Calculations on ZnIn2Se4 in Aem2 (+2.4% biaxial strain in the (001) plane) with HSE06@PBE yield a theoretical band gap of 1.7 eV. As measured, unstrained ZnIn2Se4 (I-4) has a band gap of 1.82 eV.

Calculations on Fe<sub>7</sub>N<sub>2</sub>Ni in P4/mmm, No. 123 with HSE06 yield a largest spin moment on one atom of 3.195 μB.

Calculations on Ru<sub>2</sub>TaW in Pmmm, No. 47 (at 20 GPa) with LDA yield a volume of 14 Å³ per atom.

With PBE+D3(BJ), we obtain for Se in P3121 (+2% uniaxial strain along [0001]) a volume of 24 Å³ per atom. As measured, unstrained Se (P3121) has a volume of 27.26 Å³/atom (diffraction).